Calculated properties

| crystal | symmetry | case | method | result | measured |
|---|---|---|---|---|---|
| Ba1 In4 O7 | Pmmn, #59 | - | DFT (r2SCAN) | median optical excitation energy 8.269 eV | - |
| Cd1 Co1 Fe1 | P3m1, #156 | - | PET-OMat-S (machine-learned potential) | C11 186.5 GPa; C12 105.9 GPa; C13 66.28 GPa; C33 201.3 GPa; C44 10.59 GPa | - |
| Al3 As4 In2 Sb1 | Imm2, #44 | keeping the Ga₂Al₃As₄Sb lattice | DFT (r2SCAN) | average electron effective mass 0.28 mₑ | - |
| Co2FePtNi4Pd4 | P1 | - | hybrid DFT (HSE06) | total magnetic moment per atom 1.11 μB per atom | - |
| Cr1 Rh2 Te4 | C2/m, #12 | - | vdW-DF2 | DOS within ~0.2 eV of E_F 0.597 states/eV per atom; spin polarization P close to the Fermi level 4.93 %; maximum site-projected spin moment 3.035 μ_B | - |
| Ge1 Ir1 Ti1 | P-6m2, #187 | - | DFT (PBEsol) | E_form -0.75 eV atom⁻¹ | - |
| C₂H₆N₁₀O₂ | P-1, #2 | biaxially strained by -1% in the (001) plane | HSE06+D3 | cell parameter a 4.665 Å; lattice parameter b 5.963 Å; lattice parameter c 6.806 Å; ρ 1.889 g/cm³; mean nearest-neighbour (NN) spacing 1.208 Å; shortest O–X distance (X in the first shell) 1.303 Å | C2H6N10O2 (P-1): a = 4.75, b = 5.893, c = 6.704 Å (single crystal, 153.15 K, single-crystal X-ray diffraction, on the paper's own axes) |
| CrW2CN2 | I4/mmm | - | v2-sregTM | DOS within ~0.2 eV of E_F 0.606 states/eV per atom | - |
| Co6 Si4 Ti1 | P-6m2, #187 | - | CHGNet 0.3.0 (machine-learned potential) | average volume per atom 11.7 Å3/atom | - |
| Cd2 Cs1 Na2 O4 Rb1 | C2, #5 | biaxially strained by -1.2% in the (001) plane | DFT (PBEsol) | average electron effective mass 0.30 mₑ | - |
| Pd3 Si1 | Pm-3m, #221 | keeping the Ni₃Si lattice | hybrid DFT (HSE06) | C44 319.8 GPa; ν_VRH 0.366; v_L (polycrystal) 8.770 km/s; v_t (polycrystal) 4.031 km/s; Debye temperature (elastic) 620.1 K | - |
| FeCoCl3I | P1 | - | DFT (r2SCAN) | maximum site-projected spin moment 3.457 μ_B | - |